Task: estimate the PBEsol result for Na3InI2Cl4 [#2].
Answer: theoretical energy band gap 2.03 eV

Task: estimate the PBEsol result for ZrScV10 [#12].
Answer: theoretical energy band gap 0.00 eV

Task: estimate the PBEsol+DMFT result for BaNiLiGa [#160].
Answer: theoretical energy band gap 0.00 eV

Q: What does SCAN give for chalcopyrite NaPN2 [I-42d]?
A: The theoretical energy band gap is 5.21 eV.

Task: estimate the HSE06+D3(BJ) result for NbPt2Se3Te3 [#156].
Answer: theoretical energy band gap 0.00 eV

Task: estimate the evGW0@r2SCAN result for Mg2CdZn3Te6 [P3m1] (+2.4% biaxial strain in the (0001) plane).
Answer: theoretical energy band gap 2.31 eV

Q: What does mTASK give for Sr4MgTe5 [I4/mmm]?
A: The theoretical energy band gap is 3.20 eV.

Q: What does WC give for Mg2CdZnO4 [#115] (at 2 GPa)?
A: The theoretical energy band gap is 1.32 eV.

Task: estimate the r²SCAN result for La2TiNbGe2 [#115].
Answer: theoretical energy band gap 0.00 eV

Q: What does mBEEF give for SrBe2N2 [I4/mcm] (on the lattice of BaBe2N2)?
A: The theoretical energy band gap is 1.50 eV.

Q: What does HSE06 give for SiC [#194]?
A: The theoretical energy band gap is 0.00 eV.
Measurements on SiC (phase not stated) find a band gap of 2.86 eV (indirect).

Task: estimate the GLLB-SC result for Ca2BN2Cl [R-3m].
Answer: theoretical energy band gap 5.83 eV
When Ca2BN2Cl (Pnma) is measured, the band gap is 3.99 eV (powder, diffuse reflectance).

Q: What does OFR2 give for MgScCu2 [#225] (+1% biaxial strain in the (111) plane)?
A: The theoretical energy band gap is 0.00 eV.

Task: estimate the r²SCAN result for RuCu2Al4 [#139].
Answer: theoretical energy band gap 0.00 eV

Q: What does HSE06 give for SrBiO3 [#148]?
A: The theoretical energy band gap is 1.50 eV.

Q: What does PBEsol+D3(BJ) give for SrAgSi3 [I4mm] (+2.4% biaxial strain in the (110) plane, other dimensions held)?
A: The theoretical energy band gap is 0.00 eV.

Task: estimate the PBE0 result for SrRuZnH6 [R3m] (on the lattice of SrRuCdH6).
Answer: theoretical energy band gap 4.29 eV

Q: What does PBEsol+DMFT give for Ca2ZrMnO6 [#225] (on the lattice of Sr2ZrMnO6)?
A: The theoretical energy band gap is 3.02 eV.

Q: What does HSE06 give for AgGa2SbTe2 [#119]?
A: The theoretical energy band gap is 0.43 eV.

Task: estimate the HSE06 result for SrMgAgSn2 [#119] (+1.5% uniaxial strain along [001]).
Answer: theoretical energy band gap 0.00 eV

Task: estimate the HSEsol+SOC result for Al3BP3Sb [#38].
Answer: theoretical energy band gap 1.20 eV

Q: What does vdW-DF3-opt1 give for SrMgO2 [#152]?
A: The theoretical energy band gap is 3.27 eV.

Task: estimate the RS-DDH result for In2AlP2As [#119].
Answer: theoretical energy band gap 1.45 eV

Q: What does HSE06 give for Ga3Al5As4Bi4 [#160] (on the lattice of Ga3Al5As4Sb4)?
A: The theoretical energy band gap is 0.00 eV.